- zinc-blende indium monoantimonide in F-43m, #216: optB88-vdW atomic volume 36.8 Å³/atom [lab value: volume 34.12 Å³/atom (diffraction)]
- lithium metagermanate(100) slab in Cmc2_1, #36, 9.7 Å film: PBE+D3(BJ) EA 2.12 eV
- distrontium titanate in Immm, #71, neutral missing Ti atom, under -0.75% of biaxial strain in the (100) plane, 35-atom cell: DFT (PBEsol) average outward relaxation of the first-neighbor shell around the defect 0.115 angstrom, displacement d_max of the most displaced host atom 0.221 angstrom
- VMoNi4(110) slab in C2/m, #12, 4.9 Å film: r2SCAN meta-GGA density of states within about 0.2 eV of the Fermi energy 1.333 states/eV per atom